Simulation summary

When K6Si2O7 in R-3, #148 is calculated with DFT-PBEsol, the net magnetic moment μ is 0.0 μ_B/atom.
When VMn in Cmmm is calculated with DFT (r2SCAN), the K_0 is 99 GPa.
We ran DFT (r2SCAN) on antifluorite dimagnesium plumbide and found that its net magnetic moment μ is 0.0 μ_B/atom.
When NiBeLa2O6 in Fm-3m, #225 is calculated with r2SCAN+U, the mean atomic volume is 10 Å³ per atom.
We ran r2SCAN+rVV10 on SnSrBa2N in Imma, #74 and found that its D_calc is 5.20 g/cm^3, its energy of cohesion is 3.68 eV atom⁻¹ and its DOS at the Fermi level is 0.719 per eV per atom.
We ran DFT (r2SCAN) on CsCN in R3m and found that its calculated smallest direct gap is 5.99 eV.
We ran hybrid DFT (HSE06) on Au2LiI3 in C2/m, #12 and found that its calculated smallest direct gap is 3.16 eV.
When MnLiNaSe2 in P3m1, #156 is calculated with r2SCAN+rVV10, the calculated smallest direct gap is 2.39 eV.
As measured, As2O3 (monoclinic, P21/c) has a band gap of 4.0 eV. We ran r2SCAN+D4 on arsenious oxide in P2_12_12, #18 and found that its calculated smallest direct gap is 3.74 eV.
When K5AlSe4 in P-42m is calculated with hybrid DFT (HSE06), the net magnetic moment μ is 0.0 μ_B/atom.
When Ag3IrO4 in P-1 is calculated with DFT (r2SCAN), the maximum magnetic moment on an individual atom is 0.65 μ_B, the saturation magnetisation μ_0M_s is 0.00 T, the Fermi-level spin polarization magnitude is 0.0 % and the energy of the lowest non-ferromagnetic order relative to the ferromagnetic state is -14 meV per magnetic atom.
We ran DFT (r2SCAN) on Fe5Ti4Sb4 in P-43m, #215 and found that its net magnetic moment μ is 0.4 μ_B/atom.
As measured, AgAsSe2 (R-3m) has a volume of 22.54 Å³/atom (diffraction). When AgAsSe2 in C2/c is calculated with DFT (r2SCAN), the mean atomic volume is 23 Å³ per atom.
When La2CsBr4Cl in I4/mcm, #140 is calculated with DD-r2SCANH with spin-orbit coupling, the E_g^dir − E_g (DD-r2SCANH) is 0.05 eV.
We ran r2SCAN+rVV10 on β-platinous iodide (spin-paired calculation) and found that its calculated electronic band gap is 1.3 eV.
We ran r2SCAN+U on RaBaFe4O8 in P-4 and found that its enthalpy of formation is -2.1 eV atom⁻¹.
We ran DFT (r2SCAN) on CuThSi in P6_3/mmc, #194 and found that its mean atomic volume is 20 Å³ per atom.
When Al4Ga2O9 in C2/m, #12 is calculated with DD-r2SCANH with spin-orbit coupling, the calculated electronic band gap is 7.3 eV.
We ran r2SCAN+U fit to orders, mean field on CrCo2LiO4 in P2/m, #10 (transition: Curie) and found that its MFA Curie temperature from a fit to different magnetic orderings is 213 K.
When CuSrF4 in I4/mcm, #140 is calculated with DFT (r2SCAN), the net magnetic moment μ is 0.0 μ_B/atom.
We ran DFT (r2SCAN) on VCuO2 in R-3m, #166 and found that its net magnetic moment μ is 0.0 μ_B/atom.
When CoSr2H5 in P4/nmm, #129 is calculated with DFT (r2SCAN), the net magnetic moment μ is 0.0 μ_B/atom.
Experimentally, Ir5La (P6/mmm) has a volume of 17.63 Å³/atom (diffraction). We ran DFT-PBE on Ir5La in P6/mmm, #191 and found that its mean atomic volume is 18 Å³ per atom.
We ran DFT-PBE on Tm3GeO in Pm-3m and found that its enthalpy of formation is -1.3 eV atom⁻¹.
When AuNa2P in Cmcm, #63 is calculated with DFT-PBE, the enthalpy of formation is -0.5 eV atom⁻¹.
As measured, La2CuO4 (Cmce) has an ordered moment of 0.5 μB (for Cu, approximate value). When orthorhombic lanthanum copper oxide is calculated with DFT-PBE, the maximum magnetic moment on an individual atom is 0.29 μ_B, the saturation magnetisation μ_0M_s is 0.00 T, the Fermi-level spin polarization magnitude is 0.0 % and the energy of the lowest non-ferromagnetic order relative to the ferromagnetic state is -5 meV per magnetic atom.
In the lab, PbSe (phase not stated) shows a band gap of 0.26 eV (300 K, thermal band gap). When lead monoselenide in R3m, #160 is calculated with hybrid DFT (HSE06), the calculated electronic band gap is 0.6 eV.
When BeAu4Cs2 in F-43m, #216 is calculated with DFT (r2SCAN), the enthalpy of formation is -0.3 eV atom⁻¹.
We ran DFT (r2SCAN) on PdV6Si in Pm-3, #200 and found that its enthalpy of formation is -0.3 eV atom⁻¹.
When B12O17Cl2 in C2, #5 is calculated with r2SCAN+rVV10, the K_0 is 43 GPa.
When GaLi2BO4 in I-4, #82 is calculated with DFT (r2SCAN), the D_calc is 3.70 g/cm^3, the energy relative to the most stable decomposition products is 31 meV/atom and the energy of cohesion is 5.30 eV atom⁻¹.
When HfCoSiH in P4/nmm is calculated with DFT (r2SCAN), the K_0 is 186 GPa.